Simulation summary

(110) ordered RuGa0.5Al0.5 surface in #123, 8.4 Å film
functional: PBE
remark: doubtful: it includes the strain energy of another functional's geometry
specific surface energy: 2.00 J/m^2

Hf4Zr2Se11S, sheet
functional: HSE03
VBM depth below vacuum: 5.93 eV

(001) ReSTe surface in #216, 5.1 Å film
functional: LDA
remark: doubtful: it includes the strain energy of another functional's geometry
specific surface energy: 0.78 J/m^2

GaAlO3 in R32, neutral O vacancy (site 2 of 2), 40-atom cell, from the pure elements
functional: PBEsol
defect formation enthalpy ΔHf: 6.24 eV

(001) NbScO4 surface in #88, 5.3 Å film
functional: r2SCAN
calculated bandgap: 4.12 eV
experiment: bulk NbScO4 (monoclinic wolframite-type, P2/c): band gap 4.8 eV (powder, UV-vis diffuse reflectance)

InBTeF4 in #216, neutral point defect Te_In, 28-atom cell
functional: PW91
remark: doubtful: the average over energy may be far from the value at the Fermi level itself, and can even change the other way
density of states within about 0.4 eV of the Fermi energy: 0.204 states/eV per atom

Ta2ScYO8 in #3
functional: PBEsol
total (electronic + ionic) dielectric constant: 23.4

SnZnO3 in #12
functional: PBE
unit-cell parameter a: 11.42 Å
lattice parameter b: 3.250 Å
lattice constant c: 8.436 Å

La2Y2N3F3 in Pm
functional: PET-MAD-S 1.6 (machine-learned potential)
cell volume per atom: 16.9 Å³/atom

Hf2CuLiSe5 in #63, free-standing 2D crystal, 2 layers
functional: HSE06
electron affinity (EA): 4.08 eV

Sn2GeSeTe2 in #156, neutral point defect V_Sn (next to 6 Te), 24-atom cell, from the pure elements
functional: r²SCAN+rVV10
remark: doubtful: it includes the strain energy of another functional's geometry
defect formation enthalpy ΔHf: 0.40 eV

(001) rock-salt ZrN surface, 6.8 Å film
functional: PBE+rVV10L
remark: doubtful: it includes the strain energy of another functional's geometry
specific surface energy: 1.66 J/m^2

ZnPdIr2B2 in #9
functional: rSCAN
remark: doubtful: it includes the strain energy of another functional's geometry
E_form: -0.33 eV atom⁻¹

TaSSe in P63mc, sheet, 1 layer
functional: MACE-MPA-0 (machine-learned potential)
remark: doubtful: it includes the strain energy of another functional's geometry
E_form: -0.95 eV atom⁻¹

TiB in #62, point defect P_B, 1 in 16
functional: PBEsol
density of states within about 0.4 eV of the Fermi energy: 0.516 states/eV per atom

BN in Fmm2, sheet, 3 layers
functional: HSE06@PBE
calculated direct band gap: 5.552 eV
experiment: BN (hexagonal (layered), P63/mmc): smallest direct gap 6.42 eV (film, 300 K, photocurrent excitation spectroscopy)